ScInO3 (P63/mmc), on the lattice of ScGaO3 by mBJ => calculated band gap 4.65 eV
ordered Ta$_{0.5}$Nb$_{0.5}$C (P$\bar{6}$m2, hexagonal) by PET-OMAD-S (machine-learned potential) => atomic volume 11.2 Å^3/atom
rock-salt CdTe (Fm$\bar{3}$m, cubic) by DFT-PBE => atomic volume 28.8 Å^3/atom [experimental value: CdTe (F-43m): volume 34.01 Å³/atom (diffraction)]
ordered Sc$_{0.6}$In$_{0.4}$N (C2/m, monoclinic), uniaxially strained by -0.5% along [001] by DFT-PBE => energy difference ΔE with respect to the unstrained lattice 0.281 meV atom⁻¹, uniaxial stress (tension positive) -1.538 GPa
B20 FeSi by MACE-MPA-0 (machine-learned potential) => formation energy per atom -0.51 eV atom⁻¹ [experimental value: formation enthalpy -76.9 kJ/mol (298 K)]
Hg3SiTe (Pmmm) by DFT (LDA) => atomic volume 24.0 Å^3/atom
TiWSi4 (Cmmm) by DFT-r2SCAN => atomic volume 13.7 Å^3/atom
GaS, freestanding sheet, keeping the GaSe lattice by DFT-PBEsol => ionization potential 6.08 eV
ordered InSe$_{0.5}$S$_{0.5}$ (P$\bar{6}$m2, hexagonal), (0001) biaxial strain, ε = -1.6% by HSE06@PBE => calculated band gap 1.50 eV
VTi$_{3}$O$_{8}$ (C2/m, monoclinic) by SevenNet-l3i5 (machine-learned potential) => atomic volume 10.6 Å^3/atom
PbSi$_{4}$Ge$_{5}$ (I$\bar{4}$m2, tetragonal), (001) plane strained biaxially by +2%, remaining dimensions unchanged by DFT-r2SCAN => energy difference ΔE with respect to the unstrained lattice 9.541 meV atom⁻¹, mean in-plane normal stress in the tension-positive convention 3.159 GPa
ordered Hf$_{0.25}$Ti$_{0.75}$O$_{2}$ (P2/m, monoclinic) by SevenNet-l3i5 (machine-learned potential) => atomic volume 11.2 Å^3/atom